Simulation summary

ZnHgV2O7 [C2] (C2 order with 33% unlike pairs) was studied in DFT-r2SCAN, where its strong optical absorption onset E_onset at 10 μm⁻¹ equals 2.900 eV, its R at 589 nm equals 19.03 %, its n at 589 nm equals 2.547, its 589 nm extinction coefficient equals 0.000, its n at 193 nm equals 1.913 and its 193 nm extinction coefficient equals 1.372. W10O29 [P2/m] (+3.6% shear strain between [001] and [010]) was studied in HISS, where its calculated VBM–CBM gap equals 0.00 eV. Pt2Co3Ni2Al7 [P2/m] (+4.5% shear strain between [010] and [100]) was studied in DFT-PBEsol, where its magnetization M equals 0.11 Bohr magnetons per atom. As measured, unstrained Ag2SiO3 (P212121) has a volume of 13.35 Å³/atom (diffraction). silver metasilicate [P212121] (+1.5% biaxial strain in the (001) plane) was studied in DFT-PBEsol, where its volume equals 13.2 Å³ per atom. Mg8Ag6AlIn [I4/mmm] was studied in r²SCAN+SOC (remark: doubtful: it includes the strain energy of another functional's geometry), where its ΔEf equals -0.16 eV atom⁻¹. Within DFT-HSE06, zinc dioxide [Pa-3] (+3% uniaxial strain along [110]) is found to have a strong optical absorption onset E_onset at 10 μm⁻¹ of 4.741 eV, a R at 589 nm of 8.953 %, a n at 589 nm of 1.854, a 589 nm extinction coefficient of 0.000, a n at 193 nm of 2.018 and a 193 nm extinction coefficient of 0.259. Within DFT-PBEsol, Ba2TlSbO6 [R-3] is found to have a volume of 14.8 Å³ per atom. Within DFT-r2SCAN, NbRh8 [I4/mmm] is found to have a calculated VBM–CBM gap of 0.00 eV.